{"formula": "BaAcGaTiO₆", "sg": "F4̄3m, #216", "xc": "r2SCANh", "static dielectric constant ε_0": 44.1}
{"formula": "Pt₃Te", "sg": "I4/mmm, #139", "xc": "r2SCAN+D4", "bulk modulus B [GPa]": 68}
{"formula": "La7AcO8Te2Se2", "sg": "Amm2", "xc": "r2SCAN+rVV10", "volume [Å^3/atom]": 21.6}
{"formula": "TlAgO2", "sg": "P63/mmc", "xc": "r2SCAN+rVV10", "net magnetic moment μ [μB/atom]": 0.00}
{"formula": "G-type praseodymium disilicate", "xc": "DFT (r2SCAN)", "volume [Å^3/atom]": 14.1, "measured": "volume 13.87 Å³/atom (diffraction)"}
{"formula": "ordered Cs₂SnBr₁.₅Cl₄.₅", "sg": "Cm, #8", "xc": "Boltzmann equation in r2SCAN", "Wigner coherence term as a fraction of the total lattice thermal conductivity at 300 K (r2SCAN, Boltzmann transport) [%]": 33.74, "lattice thermal conductivity anisotropy ratio κ_max/κ_min at 300 K (BTE, r2SCAN)": 2.15, "r2SCAN BTE phonon thermal conductivity κ_ph in the direction of poorest heat conduction at 300 K [W/(m K)]": 0.20, "mean relative spectral width of the phonon modes at 300 K from Boltzmann transport theory at the r²SCAN level [%]": 7.14, "directionally averaged lattice contribution to the thermal conductivity at 300 K (DFT, r2SCAN) [W/(m K)]": 0.32}
{"formula": "Li3GeSb3Te7", "sg": "R3", "case": "temperature: 600, bands: hse06, carriers: electrons, doping: 19", "xc": "derived from strained cells' stresses (r2SCAN)", "longitudinal speed of sound [km/s]": 2.9}
{"formula": "Si₂C₅", "sg": "Pna2₁, #33", "xc": "r2SCAN, quasi-harmonic to first order", "axial thermal expansivity (1/c)(dc/dT) at 300 K from the r2SCAN meta-GGA [ppm/°C]": 6.9}
{"formula": "AlSi₄C₄N", "sg": "Pmn2₁, #31", "case": "spin-unpolarized", "xc": "r2SCAN+rVV10", "heat of formation [eV atom⁻¹]": -0.57}
{"formula": "CoGe", "sg": "P-62m", "xc": "DFT (r2SCAN)", "density [g/cm³]": 8.09, "cohesion energy [eV atom⁻¹]": 4.38, "DOS at the Fermi level [per eV per atom]": 0.271, "measured": "CoGe (Ni3Sn4 type, C2/m): density 8.24 g/cm³ (pycnometric)"}
{"formula": "AgZn₃", "sg": "R3̄m, #166", "xc": "DFT (r2SCAN)", "net magnetic moment μ [μB/atom]": 0.00}
{"formula": "NbVO₅", "sg": "P4/nmm, #129", "xc": "DFT (r2SCAN)", "heat of formation [eV atom⁻¹]": -2.69}
{"formula": "Fe₈OsBe₆Si₉", "sg": "Cmmm, #65", "xc": "DFT (r2SCAN)", "bulk modulus B [GPa]": 235}
{"formula": "YZr₅N₄", "sg": "C2/m, #12", "xc": "DFT (r2SCAN)", "heat of formation [eV atom⁻¹]": -1.54}
{"formula": "Ge5As5P24", "sg": "P-1", "xc": "r2SCAN+rVV10", "density [g/cm³]": 3.34, "cohesion energy [eV atom⁻¹]": 3.55}
{"formula": "Zn₃MnO₄", "sg": "I4̄2m, #121", "case": "temperature: 300", "xc": "Boltzmann equation in r2SCAN+U", "average phonon linewidth-to-frequency ratio at 300 K from the Boltzmann transport equation with r2SCAN+U [%]": 0.81, "proportion of κ_lat due to intermode phonon tunnelling at 300 K (Boltzmann transport, r²SCAN+U) [%]": 1.25}
{"formula": "ZrAuAl", "sg": "F4̄3m, #216", "case": "temperature: 900, bands: hse06, carriers: holes, doping: 19", "xc": "AMSET without the carriers' screening of phonons (r2SCAN's bands fitted to HSE06's, with spin-orbit coupling)", "S (AMSET, p = 10¹⁹ cm⁻³, T = 900 K) [μV K⁻¹]": 423, "maximum p-type power factor at 900 K from AMSET [μW/(cm K²)]": 61.9, "peak thermoelectric power factor (PF) for holes along the most favorable axis calculated with AMSET at 900 K [μW/(cm K²)]": 61.9, "AMSET p-type PF_best/PF_worst at 900 K and the optimal doping for the best axis": 1.0, "p-type zT_max at 900 K for an assumed κ_lat": 2.31}
{"formula": "RePt₂", "sg": "P3̄m1, #164", "xc": "DFT-LDA", "heat of formation [eV atom⁻¹]": -0.08}
{"formula": "Li2GeSe3", "sg": "Imm2", "xc": "r2SCAN+rVV10", "heat of formation [eV atom⁻¹]": -0.88}
{"formula": "Cu₂CdGeTe₃S", "sg": "Cm, #8", "xc": "r2SCAN+rVV10", "volume [Å^3/atom]": 25.8}
{"formula": "actinium nitride", "sg": "P6₃mc, #186", "case": "temperature: 300, mass of: N, mass: 75.0", "xc": "Boltzmann equation in r2SCAN, with N's mass set to 75", "directionally averaged κ_L at 300 K from the r2SCAN phonon BTE with one element's mass altered [W/(m K)]": 9.89, "largest eigenvalue of κ_lat (r2SCAN, phonon BTE, T = 300 K, one element's mass altered) [W/(m K)]": 11.68, "smallest principal component of the lattice thermal conductivity tensor at 300 K from the Boltzmann transport equation with r²SCAN and a modified mass for one element [W/(m K)]": 8.99, "ratio of κ_ph along the most conductive direction to that along the least conductive at 300 K with one element assigned a different mass (Boltzmann transport, r²SCAN meta-GGA)": 1.30, "mean phonon thermal conductivity of the isotopically pure crystal at 300 K from the Boltzmann transport equation in r2SCAN, with the mass of one element altered [W/(m K)]": 9.89, "mean relative phonon linewidth at 300 K (BTE, r2SCAN, one element's mass changed) [%]": 1.20}
{"formula": "Ag₂PdO₃", "sg": "Cm, #8", "case": "temperature: 900, bands: hse06, carriers: electrons, doping: 19", "xc": "strained cells' levels (r2SCAN, without spin-orbit coupling)", "electron DP constant [eV]": 3.6}
{"formula": "SrPb₂", "sg": "Pnma, #62", "xc": "DFT (r2SCAN)", "heat of formation [eV atom⁻¹]": -0.52}
{"formula": "rhodium sesquioxide(II)", "case": "(2 1 1) surface", "xc": "DFT (r2SCAN)", "surface energy [J/m²]": 1.96}